{"compound": "Y2RhNiAl intermetallic", "space_group": "#44", "system": "(100) surface plane, 8.2 Å thick layer", "method": "DFT-PBEsol", "surface energy per unit area [J/m^2]": 1.56}
{"compound": "Sn2GeSi2", "space_group": "C2/m", "system": "Al substituting for Ge, 1 in 6", "method": "vdW-DF-cx", "near-Fermi-level density of states (DOS, window half-width ≈ 0.4 eV) [states/eV per atom]": 0.143}
{"compound": "Mg2CdY3Cu3 intermetallic", "space_group": "#38", "method": "DFT-r2SCAN", "transverse elastic wave velocity in the polycrystal [km s⁻¹]": 2.185, "Debye temperature from elastic constants [K]": 264.2}
{"compound": "vacancy-ordered double perovskite Rb2HfCl6", "space_group": "Fm-3m", "system": "(111) surface, 17.5 Å film", "method": "DFT-r2SCAN", "electron affinity [eV]": 2.59}
{"compound": "aluminum tungsten oxide Al2WO6", "space_group": "#162", "method": "DFT-PBEsol", "Debye temperature from elastic constants [K]": 800.6}
{"compound": "orthorhombic inverse perovskite Sr3SiO(001)", "system": "3.5 Å thick layer", "method": "DFT-HSE06", "calculated smallest direct gap [eV]": 0.444, "measured": "bulk Sr3SiO (Pnma): band gap = 0.84 eV (powder, diffuse reflectance)"}
{"compound": "Hg3Mg6Se4S2Te3", "space_group": "Cm", "method": "PET-OMat-S (machine-learned potential)", "incompressibility [GPa]": 41}
{"compound": "Na3SmBr6", "space_group": "R-3", "system": "(11-20) surface, 7.4 Å film", "method": "DFT-PBEsol", "average nearest-neighbor distance [Å]": 2.825, "film thickness measured between the outermost atomic centers [Å]": 5.513, "shortest nearest-neighbor distance [Å]": 2.788}
{"compound": "AsSeCl", "system": "neutral Cl vacancy in a sheet, 36-atom supercell", "method": "DFT-PBEsol", "remark": "doubtful", "electron affinity [eV]": 5.08}
{"compound": "Ca3ReO6", "space_group": "P21/c", "method": "r2SCAN+D3(BJ)", "near-Fermi-level density of states (DOS, window half-width ≈ 0.4 eV) [states/eV per atom]": 0.247, "spin polarisation near the Fermi level [%]": 89.47, "largest atomic spin magnetic moment [Bohr magnetons]": 0.529}
{"compound": "Hg5O4Br2", "space_group": "#72", "system": "substitutional In impurity at the Hg site (site 1 of 3), substitution level 1/20", "method": "DFT-HSE06", "calculated max. energy gap near E_F [eV]": 0.841, "calculated HOMO-LUMO gap [eV]": 0.000}
{"compound": "Au7Ag2 intermetallic", "space_group": "#162", "system": "neutral Ar interstitial, 27-atom supercell", "method": "DFT-r2SCAN", "remark": "doubtful", "near-Fermi-level density of states (DOS, window half-width ≈ 0.4 eV) [states/eV per atom]": 0.276}